DFT results

According to DFT-LDA, BaSrRhH5 in Imm2, #44 (remark: doubtful) has a hole effective mass m_h* harmonically averaged over directions of 1.249 m₀.

According to SCAN+rVV10, NaBaTiBiO6 in F-43m, #216 (biaxially strained by +1% in the (001) plane) (remark: doubtful) has a hole effective mass m_h* harmonically averaged over directions of 1.335 m₀.

According to EV93, CaMgGe2P4 in I-4 has a hole effective mass m_h* harmonically averaged over directions of 0.457 m₀.

According to HLE17, SiCl3 in R-3 (remark: doubtful) has a hole effective mass m_h* harmonically averaged over directions of 3.030 m₀.

According to r2SCAN meta-GGA, SrSnZr2O6 in R3 (at 4 GPa) (remark: doubtful) has a hole effective mass m_h* harmonically averaged over directions of 2.786 m₀.

According to BEEF-vdW, Al4P3Sb in P-4m2 (remark: doubtful) has a hole effective mass m_h* harmonically averaged over directions of 0.368 m₀.

At the LAK level, Li2AgF3 in P-3m1, #164 (remark: doubtful: the cell isn't fully relaxed) shows a hole effective mass m_h* harmonically averaged over directions of 2.939 m₀ and a median optical transition energy of 10.74 eV.

According to LAK, Sc2Sn2O7 in C2/m, #12 (remark: doubtful) has a hole effective mass m_h* harmonically averaged over directions of 2.477 m₀.

According to r2SCAN+rVV10, PbSnS2 in Amm2 (-0.5% biaxial strain in the (001) plane) has a hole effective mass m_h* harmonically averaged over directions of 0.211 m₀, an E(ε) − E(0) of 0.507 meV per atom and an avg. in-plane stress (+ = tension) of -0.662 GPa.

According to r2SCAN+D4, RbBeAs in P6_3/mmc, #194 has a hole effective mass m_h* harmonically averaged over directions of 0.331 m₀.

According to r2SCAN+D3(BJ), monoclinic aluminum orthoniobate in C2/m, #12 (+0.75% uniaxial strain parallel to [010]) (remark: doubtful) has a hole effective mass m_h* harmonically averaged over directions of 2.962 m₀.

According to mTASK, 2H-tungsten(IV) selenide (shear strain of +1.12% between the [1-100] and [11-20] directions) has a hole effective mass m_h* harmonically averaged over directions of 0.803 m₀ and a median optical transition energy of 4.771 eV. As measured, WSe2 (1H monolayer, P63/mmc) has a hole mass of 0.42 m_e (monolayer, doped, scanning SET compressibility).

According to DFT (PBEsol), KPH in P1 (+3% uniaxial strain along [100]) (remark: doubtful) has a hole effective mass m_h* harmonically averaged over directions of 2.250 m₀.

According to r2SCAN-L, CaMg5Se6 in C2/m, #12 (biaxially strained by -0.8% in the (100) plane) has a hole effective mass m_h* harmonically averaged over directions of 0.448 m₀, an E(ε) − E(0) of 1.213 meV per atom and an avg. in-plane stress (+ = tension) of -1.089 GPa.

According to r2SCAN+D3(BJ)-ATM, C6H14N2 in P2_1/c, #14 (biaxially strained by +0.75% in the (001) plane) has a hole effective mass m_h* harmonically averaged over directions of 2.295 m₀.

According to optB88-vdW, C4H10Se in P2_1, #4 (at 1 GPa) has a hole effective mass m_h* harmonically averaged over directions of 4.518 m₀.

According to r2SCAN meta-GGA, Ga2AlB2N5 in R3m has a hole effective mass m_h* harmonically averaged over directions of 0.697 m₀ and a median optical transition energy of 9.649 eV.

At the r2SCAN meta-GGA level, Ca2MgO3 in P-3m1, #164 shows a hole effective mass m_h* harmonically averaged over directions of 0.935 m₀, a shear modulus (VRH average) of 82.86 GPa, a modulus of elasticity (Hill average) of 204.8 GPa, an elastic constant C11 of 229.2 GPa and an elastic constant C12 of 83.45 GPa.

At the rev-vdW-DF2 level, LaYAl2O6 in Imm2, #44 (remark: doubtful) shows a hole effective mass m_h* harmonically averaged over directions of 1.038 m₀.

At the HSE06 hybrid DFT level, Pb4GeS2Se3 in R-3m (remark: doubtful) shows a hole effective mass m_h* harmonically averaged over directions of 0.125 m₀.

According to HSE06 hybrid DFT, CeNF in R-3m, #166 (shear strain of +3.6% between the [1-100] and [0001] directions) (remark: doubtful) has a hole effective mass m_h* harmonically averaged over directions of 1.178 m₀.

According to r2SCAN meta-GGA, Ba3HfMn2O9 in P-3m1, #164 (shear strain of +4.5% between the [0001] and [11-20] directions) (remark: doubtful) has a hole effective mass m_h* harmonically averaged over directions of 1.335 m₀.

At the SCAN level, CaSb2O4 in I4/mmm (on the lattice of CaIn2O4) (remark: doubtful) shows a hole effective mass m_h* harmonically averaged over directions of 1.903 m₀.

At the BEEF-vdW level, TiMnRhGe in F-43m (remark: doubtful: the gap is so narrow that the bands may be inverted) shows a hole effective mass m_h* harmonically averaged over directions of 0.241 m₀.